Simulation summary

CuAg2In (I4/mmm) | DFT-PBEsol (remark: without LO-TO splitting) | highest phonon wavenumber at q = 0 (without LO–TO splitting) 172 cm⁻¹
orthorhombic NbPt (Pmma, orthorhombic) | DFT-HSE06 | DOS near EF (about ±0.2 eV) 0.626 states/eV per atom | ⟨vF⟩ 4.957 10⁵ m/s
orthorhombic LaIr2B2N (Fmmm, orthorhombic) | r2SCAN+rVV10 | DOS near EF (about ±0.4 eV) 0.174 states/eV per atom
Ta3Cr (P4/mmm), +2% biaxial strain in the (100) plane, other dimensions held | DFT-PBEsol | DOS near EF (about ±0.2 eV) 1.278 states/eV per atom | ⟨vF⟩ 4.207 10⁵ m/s | strain-induced change in total energy 17.86 meV per atom | average in-plane stress (σxx + σyy)/2 (tensile > 0) 8.419 GPa
monoclinic GdSnO (C2/m, monoclinic) | SevenNet-l3i5 (machine-learned potential) | B0 73 GPa
tetragonal TaVTi4Ga2 (I4/mmm, tetragonal) | v2-sregTM | net magnetization 0.24 μB per atom
MgCdSn2Sb4 (I-4) | SevenNet-l3i5 (machine-learned potential) | formation energy per atom -0.10 eV per atom
monoclinic sodium nickel oxide (P21/c, monoclinic), +4.5% shear deformation between [100] and [010] | HSE12s | maximum local spin moment 0.989 μ_B | strain-induced change in total energy 4.026 meV per atom | shear stress component 3.008 GPa; vs experimental value: unstrained NaNiO2 (monoclinic Jahn-Teller distorted layered structure, C2/m): ordered moment = 1 μB (powder, for Ni, neutron diffraction)